{"formula": "magnesium silicon nitride", "sg": "P3m1", "xc": "PET-OMAD-S (machine-learned potential)", "Voigt–Reuss–Hill shear modulus [GPa]": 84.92, "Hill Young's modulus EH [GPa]": 215.8, "second-order elastic constant C11 [GPa]": 294.2, "second-order elastic constant C12 [GPa]": 111.7, "second-order elastic constant C13 [GPa]": 69.98, "second-order elastic constant C33 [GPa]": 320.5, "measured": "MgSiN2 (Pna21): shear modulus 113 GPa (powder), Young's modulus 281 GPa (powder)"}
{"formula": "Cd2Zn3Te5", "sg": "R3m", "xc": "SevenNet-l3i5+D3(BJ) (machine-learned potential)", "Voigt–Reuss–Hill shear modulus [GPa]": 14.50, "Hill Young's modulus EH [GPa]": 39.23, "second-order elastic constant C11 [GPa]": 63.15, "second-order elastic constant C12 [GPa]": 37.25, "second-order elastic constant C13 [GPa]": 29.22, "second-order elastic constant C33 [GPa]": 81.75}
{"formula": "Ba₄CaO₅", "sg": "I4/mmm", "xc": "SevenNet-0 (machine-learned potential)", "Voigt–Reuss–Hill shear modulus [GPa]": 30.37, "Hill Young's modulus EH [GPa]": 77.45, "second-order elastic constant C11 [GPa]": 103.6, "second-order elastic constant C12 [GPa]": 42.31, "second-order elastic constant C13 [GPa]": 34.99, "second-order elastic constant C33 [GPa]": 87.74}
{"formula": "ZrPd₃Si₂Ge₂", "sg": "Pm", "xc": "MACE-MPA-0 (machine-learned potential)", "Voigt–Reuss–Hill shear modulus [GPa]": 28.54, "Hill Young's modulus EH [GPa]": 78.45, "ν_VRH": 0.374, "longitudinal wave velocity of the polycrystalline aggregate [km s⁻¹]": 4.328, "transverse elastic wave velocity in the polycrystal [km s⁻¹]": 1.940, "θD^el [K]": 254.6}
{"formula": "NbTaAl₄", "sg": "Imma", "xc": "MACE-MPA-0 (machine-learned potential)", "Voigt–Reuss–Hill shear modulus [GPa]": 69.23, "Hill Young's modulus EH [GPa]": 180.2, "ν_VRH": 0.302, "longitudinal wave velocity of the polycrystalline aggregate [km s⁻¹]": 6.095, "transverse elastic wave velocity in the polycrystal [km s⁻¹]": 3.247, "θD^el [K]": 427.8}
{"formula": "Hf₃ZrO₈", "sg": "P1", "xc": "SevenNet-0 (machine-learned potential)", "Voigt–Reuss–Hill shear modulus [GPa]": 87.11, "Hill Young's modulus EH [GPa]": 222.6, "ν_VRH": 0.278, "longitudinal wave velocity of the polycrystalline aggregate [km s⁻¹]": 5.648, "transverse elastic wave velocity in the polycrystal [km s⁻¹]": 3.134, "θD^el [K]": 456.8}
{"formula": "AlB2-type YB2", "sg": "P6/mmm", "xc": "PET-OMat-S (machine-learned potential)", "Voigt–Reuss–Hill shear modulus [GPa]": 147.3, "Hill Young's modulus EH [GPa]": 332.8, "second-order elastic constant C11 [GPa]": 333.2, "second-order elastic constant C12 [GPa]": 36.01, "second-order elastic constant C13 [GPa]": 73.59, "second-order elastic constant C33 [GPa]": 315.4}
{"formula": "hafnium diselenide", "sg": "P6₃/mmc", "xc": "PBE+D3(BJ)", "Voigt–Reuss–Hill shear modulus [GPa]": 18.73, "Hill Young's modulus EH [GPa]": 48.62, "energy relative to the 1T phase [meV per atom]": 177.3, "ν_VRH": 0.298}
{"formula": "LuYO3", "sg": "P3m1", "xc": "GGA-PBEsol", "Voigt–Reuss–Hill shear modulus [GPa]": 50.19, "Hill Young's modulus EH [GPa]": 136.3, "second-order elastic constant C11 [GPa]": 272.4, "second-order elastic constant C12 [GPa]": 159.6, "second-order elastic constant C13 [GPa]": 106.2, "second-order elastic constant C33 [GPa]": 192.3}
{"formula": "CsCl-type InLa", "xc": "PET-OMat-S (machine-learned potential)", "Voigt–Reuss–Hill shear modulus [GPa]": 14.76, "Hill Young's modulus EH [GPa]": 40.05, "second-order elastic constant C11 [GPa]": 51.32, "second-order elastic constant C12 [GPa]": 44.19, "second-order elastic constant C44 [GPa]": 33.98, "ν_VRH": 0.357}
{"formula": "GaAlBP₃", "sg": "C222₁", "xc": "MACE-MPA-0 (machine-learned potential)", "Voigt–Reuss–Hill shear modulus [GPa]": 44.29, "Hill Young's modulus EH [GPa]": 113.8, "ν_VRH": 0.285, "Vickers hardness HV from an empirical formula [GPa]": 6.688, "longitudinal wave velocity of the polycrystalline aggregate [km s⁻¹]": 6.806, "transverse elastic wave velocity in the polycrystal [km s⁻¹]": 3.731}
{"formula": "Sc₂ReO₅", "sg": "P4/n", "xc": "r²SCAN+D3(BJ)", "remark": "doubtful: the cell is unstable against strain in DFT", "Voigt–Reuss–Hill shear modulus [GPa]": 46.44, "Hill Young's modulus EH [GPa]": 127.5, "second-order elastic constant C11 [GPa]": 288.2, "second-order elastic constant C12 [GPa]": 149.0, "second-order elastic constant C13 [GPa]": 88.19, "second-order elastic constant C33 [GPa]": 279.1}